| Compound | Space group | Method | Result | experiment |
|---|---|---|---|---|
| tetragonal TiCoIr₂ | P4/mmm, tetragonal | r2SCAN | modulus of elasticity in shear 124 GPa; Young's modulus of elasticity 320 GPa; Poisson coefficient 0.29; ρ_calc 15.1 g cm⁻³; bulk modulus 255 GPa; universal anisotropy index (5G_V/G_R + K_V/K_R − 6) 1.2 | - |
| tetragonal La₂CoGaC | P4/mmm, tetragonal | r2SCAN | Ga 4s electron count per atom (filled states) 1.3; occupied Ga 4s band center relative to the Fermi level -5.88 eV; Ga 4p electron count per atom (filled states) 2.0; occupied Ga 4p band center relative to the Fermi level -1.34 eV; C 2p electron count per atom (filled states) 3.3; occupied C 2p band center relative to the Fermi level -2.91 eV | - |
| triclinic AuSbCl₆ | P1̄, triclinic | r²SCAN+SOC | VB spin splitting 0.00 meV; valence-band spin-splitting constant 0.00 eV Å; SOC-induced conduction-band spin splitting 0.00 meV; spin-splitting coefficient α for conduction electrons 0.00 eV Å | - |
| tetragonal NbFeRh₁₄ | P4/mmm, tetragonal | r2SCAN | Rh–Rh nearest-neighbor distance 2.68 Å; minimum Fe–Rh interatomic distance 2.69 Å; minimum Nb–Rh interatomic distance 2.70 Å | - |
| orthorhombic Sr₂AgGe₂Si | Fmmm, orthorhombic | r2SCAN | Ag 4d electron count per atom (filled states) 9.8; occupied Ag 4d band center relative to the Fermi level -5.56 eV; Ge 4s electron count per atom (filled states) 1.5; occupied Ge 4s band center relative to the Fermi level -8.93 eV; Ge 4p electron count per atom (filled states) 3.4; occupied Ge 4p band center relative to the Fermi level -2.80 eV | - |
| orthorhombic Ce₂CrN₃ | Immm, orthorhombic | r2SCAN | elastic stiffness C44 131 GPa; elastic stiffness C55 96.7 GPa; elastic stiffness C66 78.9 GPa | - |
| monoclinic SrCoRuO₅ | C2/c, monoclinic | r²SCAN+U | minimum Co–O interatomic distance 1.84 Å; minimum Ru–O interatomic distance 1.92 Å; minimum Sr–O interatomic distance 2.45 Å | - |
| SrAg10Al2 | Fmmm | r2SCAN | ε_2 at 0.5 eV excluding the intraband (Drude) term 102; ε_2 at 0.75 eV excluding the intraband (Drude) term 73; ε_2 at 1 eV excluding the intraband (Drude) term 54; ε_2 at 1.25 eV excluding the intraband (Drude) term 35; ε_2 at 1.5 eV excluding the intraband (Drude) term 25; ε_2 at 2 eV excluding the intraband (Drude) term 11 | - |
| Mn2P5O16 | P2/c | r²SCAN+U | valence-band effective DOS at room temperature 2.5e+20 per cm³; valence-band separation E_v1 − E_v2 within the VBM spin channel 0.00 eV; depth of the opposite-spin valence-band top below the VBM 1.61 eV | - |
| monoclinic K₂Be₃Se₄ | P2/c, monoclinic | r2SCAN | energy separation ΔE to the next valence band 0.01 eV | - |
| Cr3O(PO4)3 | P21/m | r²SCAN+U | calculated band gap in the semiconducting spin channel 3.09 eV | - |
| rhombohedral K₂LiMoCl₆ | R3̄m, rhombohedral | r²SCAN+U+rVV10 | minimum Mo–Cl interatomic distance 2.45 Å; minimum Li–Cl interatomic distance 2.46 Å; minimum K–Cl interatomic distance 3.48 Å | - |
| ScNiB2 | Pnma | r2SCAN | main component V_zz of the EFG tensor at Sc -0.96 ×10²¹ V/m²; η_Q(Sc) 0.07; absolute value of the nuclear quadrupole coupling constant of scandium 5.10 MHz; Sc NQR frequency ν_NQR (highest line) 1.09 MHz; main component V_zz of the EFG tensor at Ni -0.79 ×10²¹ V/m²; η_Q(Ni) 0.90 | - |
| Sb2S3 | C2/m | GW (G0W0@r²SCAN) | calculated E_gap 1.91 eV | Sb2S3 (orthorhombic stibnite, Pnma): band gap 1.7 eV (single crystal, optical absorption) |
| cubic MnRhZn₂ | Fm3̄m, cubic | r2SCAN | ε_2 at 0.5 eV excluding the intraband (Drude) term 35; ε_2 at 0.75 eV excluding the intraband (Drude) term 26; ε_2 at 1 eV excluding the intraband (Drude) term 26; ε_2 at 1.25 eV excluding the intraband (Drude) term 31; ε_2 at 1.5 eV excluding the intraband (Drude) term 26; ε_2 at 2 eV excluding the intraband (Drude) term 22 | - |
| monoclinic Ba₂Sb₂O₂Se₃ | C2/m, monoclinic | r²SCAN+rVV10 | elastic stiffness C44 21.9 GPa; elastic stiffness C55 25.4 GPa; elastic stiffness C66 26.2 GPa; elastic stiffness C15 9.9 GPa; elastic stiffness C25 9.1 GPa; elastic stiffness C35 8.9 GPa | - |
| monoclinic ordered Cs₀.₅K₀.₅BiO₂ | C2, monoclinic | r²SCAN shifted to the HSE06 gap | index of refraction for b-polarized light (589 nm) 1.95; refractive index nearly perpendicular to (100) at a wavelength of 589 nm 2.00; refractive index n for 589 nm light polarised at 5° to the c axis 2.14 | - |
| monoclinic AuZn₁₁In | C2/m, monoclinic | r2SCAN | Zn–Zn nearest-neighbor distance 2.50 Å; minimum Au–Zn interatomic distance 2.55 Å; minimum Zn–In interatomic distance 3.17 Å | - |
| monoclinic C₂₄H₂₈EuLiN₈S₄ | C2, monoclinic | r²SCAN+rVV10 | atomic volume 10.8 A^3/atom | - |
| A15 Fe | Pm3̄n, cubic | r²SCAN+SOC | spin magnetization 2.61 T | Fe (Im-3m): saturation magnetisation 2.14 T (290 K) |
| Sr2MgNi3Ge4 | P-4m2 | r2SCAN | ε_2 at 3 eV excluding the intraband (Drude) term 6.3; ε_2 at 5 eV excluding the intraband (Drude) term 6.7 | - |
| KNO2 | P21/c | r2SCAN | hole mass along an axis tilted 9° from [101̄] 18 m_0; effective mass of holes in the b direction 22 m_0; hole mass along an axis tilted 18° from [101] 26 m_0 | - |
| hexagonal ScCuGe | P6̄2m, hexagonal | r2SCAN | reflectivity at 450 nm 46 %; reflectivity at 550 nm 48 %; reflectivity at 633 nm 49 %; reflectivity at 650 nm 49 % | - |
| monoclinic CsLaSiO₄ | P2₁/m, monoclinic | r²SCAN shifted to the HSE06 gap | direct-transition absorption onset at α = 1 × 10⁴ cm⁻¹ 6.45 eV; calculated E_onset − E_g 0.20 eV; direct-transition absorption onset at α = 10 × 10⁴ cm⁻¹ 6.66 eV; linear absorption coefficient (direct transitions, 589 nm) 0.00 per μm; ideal solar cell efficiency for a 0.5 μm thick absorber with direct absorption only 0.0 % | - |